Calculated properties

At the revTPSS level, Bi2MnTe4 (R-3m) shows an incompressibility of 25 GPa. According to BLYP, Ti2GaN MAX phase has an incompressibility of 141 GPa. As measured, it has a bulk modulus of 189 GPa (powder, synchrotron XRD in a diamond anvil cell to 50 GPa). According to LAK, Be2SiO4 (R-3) has an incompressibility of 190 GPa. Measurements on it find a bulk modulus of 201 GPa (phenakite, single crystal, isothermal, single-crystal XRD compression). According to vdW-DF-cx, GdB6 (Pm-3m) has an incompressibility of 170 GPa. Experimentally, GdB6 (Pm-3m) has a bulk modulus of 190 GPa (single crystal, 298 K, X-ray compression). According to optB86b-vdW, YAG (Y3Al5O12) has an incompressibility of 178 GPa. As measured, Y3Al5O12 (Ia-3d) has a bulk modulus of 185 GPa (single crystal, 295 K, from measured single-crystal elastic constants). According to r2SCAN+D4, NdB6 (neodymium boride) (Pm-3m, cubic) has an incompressibility of 185 GPa. Experiment gives NdB6 (Pm-3m) a bulk modulus of 205 GPa (200 K, from elastic constants). At the rev-vdW-DF2 level, BiCuOSe (P4/nmm, tetragonal) shows an incompressibility of 81 GPa. In the lab, it shows a bulk modulus of 83 GPa (powder, synchrotron XRD in diamond anvil cell). At the LDA, Reuss's bound, as under hydrostatic pressure level, BaMgF4 (barium magnesium fluoride) (Cmc2_1, orthorhombic) shows an incompressibility of 61 GPa. In the lab, it shows a bulk modulus of 60.65 GPa (orthorhombic, 293 K, adiabatic, Hill average of measured single-crystal constants, ultrasonic pulse). At the RPBE level, θ-CuAl2 shows an incompressibility of 95 GPa. Measurements on CuAl2 (I4/mcm) find a bulk modulus of 117 GPa (powder, equation of state fit). At the AFQMC, under hydrostatic pressure level, rock-salt RbF (on the r2SCAN structure) (remark: in a supercell of 8 atoms, carried to the infinite crystal by the RPA) shows an incompressibility of 27 GPa. In the lab, it shows a bulk modulus of 26.93 GPa (rock salt, single crystal, 300 K, isothermal, ultrasonic pulse). According to SCAN, α-MoSi2 has an incompressibility of 219 GPa. In the lab, it shows a bulk modulus of 188.7 GPa (tetragonal, 298 K, sample density 5.966 g/cm3, about 95% dense). According to HSE06+D3, LaPO4 (P2_1/c, monoclinic) has an incompressibility of 122 GPa. When it is measured, the bulk modulus is 125 GPa (single crystal, high-pressure single-crystal X-ray diffraction).